Simulation summary

crystal	symmetry	system	theory	remark	result	experiment
Na2NiO2	Immm	neutral Na_{Ni} center, 35-atom host supercell	r2SCAN meta-GGA	-	mean outward shift of the defect site's first shell of neighbours 0.266 Å; largest shift of a host atom 0.281 Å	-
ZrVC2 (1 1 0) surface	P4/mmm	slab thickness = 8.9 Å	PET-OMat-S (machine-learned potential)	-	surface energy 1.0 J/m²	-
MgCd3ZnTe5	R3m	(11-20) surface, 9.0 Å film	LAK	-	ionization energy 5.6 eV	-
ordered Ge2.5Si0.5N4	Pm	neutral v_{N} center (site 6 of 8), 28-atom cell, chemical potentials of the pure elements	LAK	doubtful: it includes the strain energy of another functional's geometry	formation energy 2.9 eV	-
ordered Mg0.5Cd0.5S	R-3m	Ga_{Cd} center, substituted fraction x = 1/7	r2SCAN meta-GGA	-	calculated widest gap near the Fermi level 1.367 eV; calculated gap between filled and empty levels 0.000 eV	-
Zn2As3I (0 0 1) surface	C2/c	slab thickness = 11.6 Å	DFT (PBE)	-	mean distance to the nearest neighbour 2.513 Å; distance between the film's outermost nuclei 11.15 Å; shortest distance between two atoms 2.417 Å	-
WMoSe3Te	P3m1	Nb_{W} center, substituted fraction x = 1/4	PBE+D3(BJ)	-	substitution energy -0.8 eV	-
InAl2Sb3 (11-20) surface	P3m1	slab thickness = 9.0 Å	r2SCAN meta-GGA	-	ionization energy 5.0 eV	-
Al3Nb3N8	P-6	-	SevenNet-l3i5 (machine-learned potential)	-	shear modulus (Hill average) 33.27 GPa; Young's modulus (Hill average) 92.20 GPa; elastic constant C11 165.3 GPa; elastic constant C12 117.5 GPa; elastic constant C13 102.9 GPa; elastic constant C33 240.6 GPa	-
NbIrSi (0 1 0) surface	Pnma	slab thickness = 7.6 Å	PW91	-	work function 4.7 eV	-
ruthenium dioxide	P42/mnm	-	DFT (PBE)	doubtful: it includes the strain energy of another functional's geometry	formation energy -1.0 eV per atom	formation enthalpy -1.054 eV/atom (298 K, Kubaschewski thermochemical tables)
CsRbZrCl6	F-43m	-	DFT (PBEsol)	-	calculated widest gap near the Fermi level 3.627 eV; calculated gap between filled and empty levels 3.627 eV	-
Ba2Se3S	Pc	-	WC	-	formation energy -1.5 eV per atom	-
La5YO9	P3m1	Ba substituting for La (site 4 of 5), 1 in 15	DFT (PBE)	doubtful: the moment doesn't fit the electron count, so bands are partly filled on this k-mesh	net spin moment of the cell 0.820 μB; largest spin moment on one atom 0.070 μB	-
TiCrC2	R-3m	(11-20) surface, 5.9 Å film	RPBE	doubtful	density of states within about 0.2 eV of the Fermi level 0.578 states/eV per atom	-
SrCaGe (0 0 1) surface	Pnma	slab thickness = 18.4 Å	PBEsol+D3(BJ)	-	ionization energy 1.6 eV	-